DFT results

Ti4Hg2Zn3 (I4/mmm) / DFT-r2SCAN / mean atomic volume 16.8 Å³/atom
Mg9W12(OH)2S24Br16 (C2), (112) surface / DFT-r2SCAN / surface energy 0.48 J/m²
Zr3N2 (Fddd), H_i center / DFT-r2SCAN / binding energy (BE) of one additional H atom 0.59 eV / volume occupied by a single inserted H atom -0.6 Å3 / change in total magnetic moment of the cell on adding one H atom 0.00 Bohr magnetons
ScTa24As16S16 (Pm) / DFT-r2SCAN / total magnetic moment per atom 0.00 Bohr magnetons per atom
Cs8Sn7TeI8O48 (P3) / DFT-r2SCAN / shear modulus μ 21 GPa / modulus of elasticity in tension 56 GPa
TiFeSb(1 1 0) surface (P4_2/mmc) / DFT-r2SCAN / surface energy 1.27 J/m²
Cs2Cd3S4 (Ibam) / r²SCAN+rVV10 / shear modulus μ 14 GPa / modulus of elasticity in tension 35 GPa
TaGa2Al (I-4m2) / r²SCAN+rVV10 / total magnetic moment per atom 0.00 Bohr magnetons per atom
PbLa2TeO8 (P-1) / DFT-r2SCAN / total magnetic moment per atom 0.00 Bohr magnetons per atom
Ti2Fe2Ru2AlSiH(1 0 1) surface (Pmmm) / DFT-r2SCAN / surface energy 1.98 J/m²
Er5OsGe3 (P6_3/mcm), neutral V_Os center / DFT-r2SCAN (remark: 4f moments left out) / change in total cell magnetization due to one vacancy 0.00 Bohr magnetons
Zr2Ni2H5 (Amm2) / DFT-r2SCAN / total magnetic moment per atom 0.00 Bohr magnetons per atom
Co18Ni14IrCu7(0001) surface (R3m) / DFT-r2SCAN / Ead (intact CH4, r2SCAN) -0.09 eV
AgBiOS (P4/nmm) / DFT-HSE06 / theoretical band gap 1.37 eV; vs experiment: band gap = 1.5 eV (tetragonal ZrSiCuAs type, powder, diffuse reflectance UV-Vis)
YNiSn3(1 1 2) surface (I4/mmm), no spin / DFT-r2SCAN / work function Φ 3.85 eV
YCoAl(2 1 1) surface (Imma) / DFT-r2SCAN / work function Φ 3.34 eV